formula & symmetry & system & lab value & functional & remark & result \\
\hline
TaZrSe4 & P-3m1 & - & - & optB88-vdW & - & average DOS within approximately ±0.2 eV of the Fermi level 0.435 states/eV per atom \\
InMnZrF7 & Cmcm & - & - & r²SCAN & - & total magnetic moment per atom 0.50 μ_B/atom \\
LaAgO2 & R-3m & - & - & LDA & - & calculated direct band gap 2.904 eV \\
GeSnSe4 & - & sheet, on the lattice of ZrSnSe4 & - & HSE06 & - & calculated direct band gap 1.160 eV \\
SnGeSi6 & Cm & -0.8% biaxial strain in the (010) plane & - & GFN1-xTB (tight binding) & - & ΔE vs. the undeformed cell 1.416 meV/atom; half-trace of the in-plane stress tensor (compression negative) -1.233 GPa \\
HfC & P63mc & biaxial ε∥ = -1%, (0001) plane & - & revPBE & - & ΔE vs. the undeformed cell 1.505 meV/atom; half-trace of the in-plane stress tensor (compression negative) -1.539 GPa \\
CrMoSr2O6 & P4/mmm & biaxial ε∥ = +2%, (001) plane & - & LDA & not the ground state & volume per atom 11.7 Å^3/atom \\
rock-salt YSb & - & - & volume 29.28 Å³/atom (diffraction) & PBEsol & - & volume per atom 28.6 Å^3/atom \\
MnSe & R-3m & on the lattice of MnS & - & PBE0 & - & maximum site-projected spin moment 4.287 Bohr magnetons \\
K4ZnP2 & R-3m & -0.5% biaxial strain in the (0001) plane & - & HSE06@PBE & - & calculated VBM–CBM gap 1.59 eV \\
NbCuO3 & R-3c & biaxial ε∥ = -2%, (0001) plane & unstrained NbCuO3 (monoclinic, C2/m): band gap 2.0 eV & r²SCAN & - & calculated VBM–CBM gap 0.42 eV \\
MgSO4 & Cmcm & +3.6% shear strain between [010] and [100] & - & PBE+D3(BJ) & - & calculated direct band gap 5.424 eV \\
AgCu & P4/mmm & +1.5% uniaxial strain along [001] & - & EAM (force field) & - & volume per atom 14.7 Å^3/atom \\
Ba2ZrTiO6 & P4mm & +2% uniaxial strain along [100] & unstrained Ba2ZrTiO6 (alloy, Pm-3m): band gap 3.3 eV (diffuse reflectance) & PBE & - & calculated VBM–CBM gap 2.45 eV \\
ScAlN2 & Pna21 & - & - & LDA & doubtful: it relaxed to a cell whose proportions differ from the given one's by over 8% & volume per atom 11.4 Å^3/atom \\
Ga2PAs & P-4m2 & - & - & PBEsol & - & c13 54.48 GPa; c33 121.7 GPa; c44 60.74 GPa; Poisson's ratio νH in the Hill approximation 0.242; calculated Vickers hardness (empirical relation) 7.253 GPa; aggregate compressional wave velocity VP 5.435 km/s \\
GeSb2Se2Te2 & - & nanosheet, biaxially strained in plane by +0.75% & - & HSE06@PBE & doubtful: the step to a band edge, which was taken from another method's bands, may not hold here & E_vac − E_CBM 5.13 eV \\
GeZr2O6 & P-3m1 & - & - & PBE & - & CBM effective mass 1.10 mₑ \\
Hf3Si3N8 & P-6 & on the lattice of Ge3Si3N8 & - & HSEsol & - & calculated direct band gap 2.078 eV \\
SnPb4S3Se2 & I4mm & under uniaxial strain of +0.5% in the [100] direction & - & r²SCAN & - & calculated direct band gap 0.214 eV \\
ZrTiSi4 & Amm2 & -1.2% biaxial strain in the (100) plane & - & MACE-MPA-0 (machine-learned potential) & - & ΔE vs. the undeformed cell 3.574 meV/atom; half-trace of the in-plane stress tensor (compression negative) -3.143 GPa \\
La2SSe2 & P-6m2 & -2.4% biaxial strain in the (10-10) plane & - & PET-MAD-S 1.6+D3(BJ) (machine-learned potential) & - & volume per atom 33.4 Å^3/atom \\
WHfNa2O6 & C2 & - & - & HSE06@PBE & - & calculated direct band gap 5.365 eV \\
SnHfO4 & Pmma & -4.5% biaxial strain in (100), no Poisson relaxation & - & PET-MAD-S 1.6 (machine-learned potential) & - & ΔE vs. the undeformed cell 79.30 meV/atom; half-trace of the in-plane stress tensor (compression negative) -15.11 GPa \\